{"formula": "USbBi", "sg": "P4/nmm", "xc": "DFT-r2SCAN", "remark": "doubtful: the cells may be in different spin or electronic states, so their differences needn't come from the stated change", "mean atomic volume [Å^3/atom]": 29.5}
{"formula": "C4H4AlI3N2", "sg": "P-1", "xc": "r2SCAN+D3(BJ)", "mean atomic volume [Å^3/atom]": 19.5}
{"formula": "LaScAg2Cd2P4", "sg": "P3m1", "xc": "DFT-HSE06", "mean atomic volume [Å^3/atom]": 20.9}
{"formula": "Sc4PtNi2Ge", "sg": "R-3m", "xc": "DFT-PBEsol", "mean atomic volume [Å^3/atom]": 16.5}
{"formula": "K2CdGeSe4", "sg": "I-4", "xc": "DFT-HSE06", "mean atomic volume [Å^3/atom]": 31.4}
{"formula": "B3AlSb3As", "sg": "Pmm2", "xc": "SCAN+rVV10", "mean atomic volume [Å^3/atom]": 19.3}
{"formula": "ordered FeCoSi0.25Ge0.75", "sg": "Cm", "xc": "DFT-r2SCAN", "remark": "doubtful: this method may have relaxed the cell to another structure than the given one", "mean atomic volume [Å^3/atom]": 11.9}
{"formula": "Fe3Pt2Ni", "sg": "C2/m", "case": "under an applied pressure of 6 GPa", "xc": "DFT-PBEsol", "mean atomic volume [Å^3/atom]": 12.4}
{"formula": "Sr2ZnWO6", "sg": "Fm-3m", "xc": "AM05", "mean atomic volume [Å^3/atom]": 12.6, "expt.": "volume = 12.59 Å³/atom (diffraction)"}
{"formula": "BiSbTe", "sg": "Pnma", "xc": "vdW-DF2", "mean atomic volume [Å^3/atom]": 40.1}
{"formula": "V6MnCo", "sg": "Cmmm", "xc": "DFT-r2SCAN", "mean atomic volume [Å^3/atom]": 12.2}
{"formula": "NpAlGa", "sg": "P6/mmm", "case": "P6/mmm configuration, 40% heteroatomic pairs", "xc": "DFT-PBEsol", "mean atomic volume [Å^3/atom]": 18.0}